DFT results

formula  symmetry  method  remark  ΔHf [eV atom⁻¹]  experimental value
hexagonal CuSe  P6₃mc, #186  r²SCAN+D4  doubtful: it includes the strain energy of another functional's geometry  -0.16  CuSe (P63/mmc): formation enthalpy -39.6 kJ/mol (at 298 K, by calorimetry)
CoNi3  Cmmm  PBEsol  -  0.01  -
orthorhombic SrCoSO  Cmcm, #63  PBE  not the ground state  -1.45  -
orthorhombic SnPb₂C₃  Imm2, #44  rVV10  doubtful: it includes the strain energy of another functional's geometry  1.21  -
tetragonal ordered In₀.₅Ga₀.₅N  I4̄2d, #122  PET-OMAD-S (machine-learned potential)  -  -0.29  -
V6FePt  Pm-3  PBE  -  -0.31  -
tetragonal NbZrO₄  P4/mmm, #123  PBEsol  -  -2.98  -
tetragonal KIn₂CAs  P4mm, #99  PBEsol  -  0.45  -